{"formula": "AuSr₂N", "sg": "R3m", "measured": "AuSr2N (Cmcm): volume 23.61 Å³/atom (diffraction)", "xc": "r2SCAN meta-GGA", "volume [Å³ per atom]": 24.3}
{"formula": "alpha-Ga2O3", "sg": "R-3c", "measured": "smallest direct gap 5.3 eV (α (corundum))", "xc": "r2SCAN+SOC", "computed lowest direct band-gap energy E_dir [eV]": 3.802}
{"formula": "gamma-InSe", "sg": "R3m", "measured": "highest zone-centre phonon 225 cm⁻¹ (γ (3R), single crystal, A1 nonpolar mode, Raman scattering)", "xc": "rev-vdW-DF2", "remark": "without LO-TO splitting", "highest-frequency Γ mode without LO–TO splitting [1/cm]": 217}
{"formula": "AuCo₄Lu", "sg": "F4̄3m", "xc": "r2SCAN meta-GGA", "volume [Å³ per atom]": 13.8}
{"formula": "KBe4As3", "sg": "P4/mmm", "xc": "DFT (PBEsol)", "elastic stiffness c13 [GPa]": 20.23, "elastic stiffness c33 [GPa]": 72.01, "elastic stiffness c44 [GPa]": 22.80, "ν_VRH": 0.235, "speed of sound (longitudinal, polycrystalline) [km s⁻¹]": 4.955, "transverse acoustic velocity vT in polycrystalline form [km s⁻¹]": 2.917}
{"formula": "Mn3Pt2", "sg": "P4/mmm", "xc": "PBEsol+SOC", "remark": "not the ground state; doubtful", "magnetic moment per atom [Bohr magnetons per atom]": 1.77}
{"formula": "SnCs₂BrCl₃I₂", "sg": "Fmm2", "case": "under biaxial strain of +2% in the (100) plane", "xc": "r2SCAN meta-GGA", "a-axis length [Å]": 10.27, "b [Å]": 11.52, "length of lattice vector c [Å]": 11.65, "density [g/cm3]": 3.975, "nearest-neighbor distance averaged over all atoms [Å]": 2.886, "shortest Cs–X distance (X in the first shell) [Å]": 3.869}
{"formula": "GdKPo₂", "sg": "P6₃/mmc", "xc": "HSE06 hybrid DFT", "effective mass of electrons [m_0]": 0.45}
{"formula": "chalcopyrite BeSiN₂", "case": "under biaxial strain of +0.75% in the (100) plane", "measured": "unstrained BeSiN2 (Pna21): volume 8.36 Å³/atom (diffraction)", "xc": "PET-OMat-S (machine-learned potential)", "volume [Å³ per atom]": 8.6}
{"formula": "ZrTa3C4", "sg": "Cmmm", "xc": "BLYP", "volume [Å³ per atom]": 12.0}
{"formula": "CoMn7", "sg": "Fm-3m", "case": "on the lattice of CoNi7", "xc": "DFT (PBEsol)", "magnetic moment per atom [Bohr magnetons per atom]": 0.07}
{"formula": "Y₅Si₂O₁₂", "sg": "C2/m", "xc": "SevenNet-0 (machine-learned potential)", "formation enthalpy [eV atom⁻¹]": -3.22}
{"formula": "ZnAsI", "sg": "Cmcm", "xc": "rVV10", "formation enthalpy [eV atom⁻¹]": -0.50}
{"formula": "post-perovskite RuCaO₃", "xc": "DFT (PBEsol)", "DOS near EF (about ±0.2 eV) [states/eV per atom]": 0.618, "Voigt–Reuss–Hill shear modulus [GPa]": 86.50, "polycrystalline Young's modulus (Hill) [GPa]": 223.4, "ν_VRH": 0.291, "speed of sound (longitudinal, polycrystalline) [km s⁻¹]": 7.151, "transverse acoustic velocity vT in polycrystalline form [km s⁻¹]": 3.880}
{"formula": "BaAs₂", "sg": "C2/c", "xc": "r2SCAN meta-GGA", "remark": "doubtful", "formation enthalpy [eV atom⁻¹]": -0.92}
{"formula": "Mn₄MgSe₂Te₃", "sg": "I4̄m2", "xc": "r2SCAN meta-GGA", "density [g/cm3]": 4.388, "nearest-neighbor distance averaged over all atoms [Å]": 2.665, "a-axis length [Å]": 4.394, "length of lattice vector c [Å]": 30.76, "⟨dNN⟩ (Mn site, 4-fold coordination) [Å]": 2.706}
{"formula": "Au₃SF₂", "sg": "Immm", "case": "[100] axis strained uniaxially by +1.6%", "xc": "r2SCAN+D3(BJ)", "volume [Å³ per atom]": 16.7}
{"formula": "Cu3Sn4", "sg": "C2/m", "case": "+1.12% shear strain between [100] and [010]", "xc": "PET-OMat-S (machine-learned potential)", "minimum optical phonon frequency ω_min at the Γ point (imaginary modes negative) [1/cm]": 49.68}
{"formula": "ZrMgO₃", "sg": "R3̄c", "xc": "HLE17", "computed bandgap [eV]": 4.58}
{"formula": "InAgCa₂", "sg": "P4/mmm", "xc": "OFR2", "formation enthalpy [eV atom⁻¹]": -0.38}
{"formula": "CuPdSbO", "sg": "P4/nmm", "xc": "MACE-MPA-0 (machine-learned potential)", "volume [Å³ per atom]": 19.4}
{"formula": "BaLiSb", "sg": "P6₃/mmc", "xc": "DFT-LDA", "formation enthalpy [eV atom⁻¹]": -1.06}
{"formula": "In₄CdP₄Se", "sg": "R3m", "case": "sheared by +3.6% between the [11̄00] and [112̄0] axes", "xc": "vdW-DF", "remark": "doubtful: the gap is so narrow that the bands may be crossed or inverted", "computed bandgap [eV]": 0.07}
{"formula": "Zn₂Au₂CaBa", "sg": "P3̄m1", "xc": "HSE06 hybrid DFT", "DOS near EF (about ±0.2 eV) [states/eV per atom]": 0.485}
{"formula": "L12 NiAu3", "sg": "Pm-3m", "xc": "MACE-MPA-0 (machine-learned potential)", "formation enthalpy [eV atom⁻¹]": 0.10}
{"formula": "Ta2Nb3W", "sg": "Cm", "xc": "optPBE-vdW", "DOS near EF (about ±0.4 eV) [states/eV per atom]": 1.217, "E_mix (ref. Ta₅W and Nb₅W, both C2/m) [meV atom⁻¹]": 5.423}
{"formula": "TiTa₄CN₄", "sg": "P3m1", "xc": "r2SCAN meta-GGA", "volume [Å³ per atom]": 10.7}
{"formula": "Zn₂CdMgTe₄", "sg": "I4̄2m", "xc": "DFT (PBEsol)", "remark": "doubtful", "static dielectric constant": 10.6}
{"formula": "NaBrF₂", "sg": "P6₃/mmc", "case": "[0001] axis strained uniaxially by -1%", "xc": "DFT-LDA", "energy relative to the unstrained structure [meV atom⁻¹]": 0.305, "uniaxial stress (+ tensile, − compressive) [GPa]": -0.568}
{"formula": "GaAl₂Zr₆C₃", "sg": "C2/m", "xc": "r2SCAN meta-GGA", "average distance from Ga to its 12 nearest neighbors [Å]": 3.165, "average distance from Al to its 12 nearest neighbors [Å]": 3.169}
{"formula": "Rh₂LaCa", "sg": "Fm3̄m", "xc": "HSE06 hybrid DFT", "elastic stiffness c44 [GPa]": 17.30, "ν_VRH": 0.397, "speed of sound (longitudinal, polycrystalline) [km s⁻¹]": 3.787, "transverse acoustic velocity vT in polycrystalline form [km s⁻¹]": 1.567, "Debye temperature derived from elastic moduli [K]": 190.6}
{"formula": "Hf₃N₄", "sg": "C2/m", "measured": "Hf3N4 (I-43d): band gap 1.8 eV (at an unstated temperature, by x-ray absorption and emission)", "xc": "DD-r2SCANH", "computed bandgap [eV]": 1.93}